First-principles data

* NiPd [P-3m1], -0.75% uniaxial strain along [1-100]: MEAM (force field) volume 13.1 Å³/atom
* Sc2ZnAl [P4/mmm]: PBEsol volume 18.4 Å³/atom
* ZrSi3O8 [Cmmm]: rigid-ion Morse (force field) volume 9.4 Å³/atom
* CuSbF4 [R-3m]: TPSS volume 13.6 Å³/atom
* diamond-structure metallic lead: r2SCAN+rVV10 volume 40.9 Å³/atom [observed: Pb (Fm-3m): volume 30.32 Å³/atom (diffraction)]
* FeNi2Cu [R3m]: MACE-MPA-0 (machine-learned potential) volume 11.5 Å³/atom
* β-tin(IV) nitride, -1.5% uniaxial strain along [0001]: PET-MAD-S 1.6 (machine-learned potential) volume 16.6 Å³/atom
* V2Te3 [R-3]: LDA volume 22.5 Å³/atom
* Sn7Si [P-43m]: GFN1-xTB (tight binding) volume 32.5 Å³/atom
* 8H-zinc(II) sulfide [P63mc]: PBEsol volume 19.2 Å³/atom [observed: volume 19.71 Å³/atom (8-layer polytype, diffraction)]
* Nb8Ni2GaSi [P422]: PBEsol volume 15.8 Å³/atom
* RhCu [Cmmm]: PBEsol volume 12.8 Å³/atom